NaLi2CrO4(100) (I-42m), 10.0 Å film | HISS | magnetic moment 0.12 μB/atom
MoWFe4Pt6 (I4/mmm) | r2SCAN | volume 14.4 Å³/atom
Pt2Ag3(10-11) (R-3m), 7.2 Å film | HSE12s | theoretical band gap 0.00 eV
Sc3CoZn2 (P4/mmm), (110) surface, 4.5 Å film | HSE06 (remark: doubtful) | work function 3.67 eV
MgAuSe2O6 (P-1) | HSE06 | density of states within about 0.4 eV of the Fermi level 0.166 states/eV per atom
Ti2Sn (P63/mmc), Sn-site Au, 1 in 12 | HSE06 (remark: doubtful) | substitution energy 0.60 eV
Ba2Mg6Si3 (P-62m) | LAK | formation energy -0.21 eV/atom
Sr2Sb2Te(100) (I4/mmm), 4.3 Å film | SevenNet-0 (machine-learned potential) | surface energy 0.22 J/m2
NiSi2 (Fm-3m) | r²SCAN-L | density of states within about 0.4 eV of the Fermi level 0.309 states/eV per atom
LaPd2GeSb (P4/nmm) | PBEsol | volume 20.5 Å³/atom
CdZn5Se4Te2 (Cm), Au substituting for Zn (site 5 of 5), 1 in 15 | PBEsol+D3(BJ) | theoretical widest gap near the Fermi level 0.582 eV | theoretical gap between filled and empty levels 0.000 eV
ZrSi2(100) (Cmcm), 9.2 Å film | SCAN+rVV10 | density of states within about 0.2 eV of the Fermi level 0.507 states/eV per atom
Ni2CuAl4(10-11) (R-3m), 10.4 Å film | HSE06 | density of states within about 0.2 eV of the Fermi level 0.345 states/eV per atom
CaNbIr2Al (I-4m2) | SG4 | density of states within about 0.2 eV of the Fermi level 0.798 states/eV per atom
Pd2GeO6 (C2/m), free-standing 2D crystal, 3 layers | HSEsol | electron effective mass 0.96 m_e
α-P3N5 (C2/c), N-site Se (site 3 of 3), 1 in 30 | MS2 (remark: doubtful: it includes the strain energy of another functional's geometry) | substitution energy 4.69 eV
Pd9GaSn2 (I4mm), neutral antisite Ga on the Sn sublattice (site 2 of 2), 24-atom cell, from the pure elements | PBEsol | formation energy 0.00 eV
MnCoSn4 (C2/m), Co-site Rh, 1 in 4 | PET-OMat-S (machine-learned potential) (remark: doubtful) | substitution energy -1.10 eV
HfZr2TiS8, free-standing 2D crystal | HSE06 | theoretical widest gap near the Fermi level 1.613 eV | theoretical gap between filled and empty levels 1.613 eV
4H-Ag (P63/mmc), Zn substituting for Ag (site 2 of 2), 1 in 36 | MS1 | density of states within about 0.4 eV of the Fermi level 0.257 states/eV per atom
Ba2La2CoTe2O12 (R-3) | LDA+U | largest spin moment on one atom 2.747 μB [expt.: ordered moment = 0.63 μB (for Co, 1.6 K, powder neutron diffraction)]
Y6Bi5Te(010) (C2/m), 13.2 Å film | HSE06 | theoretical band gap 0.00 eV
ScZr2Rh4Zn(11-20) (R-3m), 6.7 Å film | PBEsol | density of states within about 0.2 eV of the Fermi level 0.685 states/eV per atom
WSTe, Te-site Bi in a sheet, 1 in 12 | HISS (remark: doubtful) | ionization potential 5.34 eV